Crystal	Space group	System	Theory	Remark	Result	experiment
TaVMn2Ir2Al2	P-4m2	neutral Ir-on-V antisite, 32-atom cell, from the pure elements	PET-OMat-S (machine-learned potential)	-	E_form 1.76 eV	-
TaCs₂ClBr₅	I4mm, No. 107	Bi_Ta, substitution level 1/4	r²SCAN	-	D(E) averaged from about 0.4 eV below to about 0.4 eV above EF 0.619 states/eV per atom	-
Ga₅InSb₆	R3, No. 146	In_Ga⁰ (site 2 of 3), 24-atom supercell, elemental reference states	PBEsol	-	E_form 0.22 eV	-
BP	P63/mmc	-	r2SCAN+rVV10	-	average volume per atom 17.5 Å3/atom	BP (F-43m): volume = 11.77 Å³/atom (diffraction)
(101) Ag₂ScY₃ surface	P4/mmm, No. 123	10.2 Å thick layer	r²SCAN	-	calculated electronic band gap 0.00 eV	-
ordered YSc₂.₅Al₀.₅N₄	C2/m, No. 12	O_N (next to 4 Sc and 2 Y), substitution level 1/16	SCAN+rVV10	doubtful: it includes the strain energy of another functional's geometry	energy of substitution -3.16 eV	-
LuO₂	C2/m, No. 12	Sc_Lu, substitution level 1/8	r²SCAN	-	calculated largest spacing between adjacent energy levels near the Fermi level 4.257 eV; calculated highest occupied to lowest unoccupied eigenvalue gap 4.257 eV	-
Cu₃MgBa₂Sb₄	C222, No. 21	Li_Cu (4-fold site), substitution level 1/9	r²SCAN	-	lattice constant a 6.699 angstrom; lattice parameter b 6.733 angstrom; c-axis length 11.19 angstrom; ⟨d⟩ from the doped site to its 4 NNs 2.906 angstrom; relative change in volume per atom 1.049 %	-